Simulation summary

crystal; symmetry; measured; method; energy of formation [eV per atom]
orthorhombic dicobalt silicide; -; formation enthalpy = -27.6 kcal/mol (Co2Si type, orthorhombic); revPBE+D3; -0.6
A-type Pr2O3; P-3m1; formation enthalpy = -1810 kJ/mol (powder, 298 K, solution calorimetry); r²SCAN+rVV10; -3.6
half-Heusler ZrNiSn; F-43m; -; HSE06+D3; -0.9
tetragonal lanthanum oxytelluride (La2O2Te); I4/mmm, #139; -; optB88-vdW; -3.2
Ba2BiInSe5; Cmc21; -; B3LYP; -1.4
cubic ErPt2; Fd-3m, #227; formation enthalpy = -323.3 kJ/mol, or -1.117 eV/atom (powder, direct synthesis calorimetry); DFT-PBE; -1.1
chalcopyrite zinc tin diphosphide; I-42d, #122; formation enthalpy = -86.6 kJ/mol; revPBE+D3; -0.1
CdSb-type zinc monoarsenide; -; -; r²SCAN+D4; -0.2
spinel cadmium thioindate; -; -; HSEsol; -0.8
monoclinic LaVI5O16; P21/c, #14; -; PBE+D3; -1.0
tetragonal bismuthyl iodide; -; -; DFT-PBEsol; -1.0
γ'-Bi2MoO6; -; -; r²SCANh; -1.7
C40 TaSi2; P6422; formation enthalpy = -27.9 kcal/mol (298 K); revPBE; -0.5
Mn5Si3-type Zr5Si3; P63/mcm, #193; formation enthalpy = -138 kcal/mol (298 K); optB88-vdW; -0.8
As2O5; P212121; formation enthalpy = -921 kJ/mol (298 K); MS2; -1.2
LaNiC2; Amm2; -; DFT-r2SCAN; -0.3
TmPt2; Fd-3m; -; HSEsol; -1.2
B1 magnesia; -; formation enthalpy = -601.6 kJ/mol, or -3.118 eV/atom; vdW-DF-cx; -2.8
Rb2AgVS4; Fddd; -; BEEF-vdW; -1.0
cubic Ni2TiAl; Fm-3m, #225; -; rev-vdW-DF2; -0.6
orthorhombic samarium orthochromite; -; -; BLYP; -2.9
monoclinic zirconium trisulphide (ZrS3); P21/m, #11; formation enthalpy = -619.8 kJ/mol (powder, assessed value from Chemical Thermodynamics of Zirconium); vdW-DF2; -1.3
L12 PtCu3; -; formation enthalpy = -43.2 kJ/mol; RPBE; -0.1
monoclinic Rb3Nb2AsSe11; Cc, #9; -; vdW-DF2; -0.8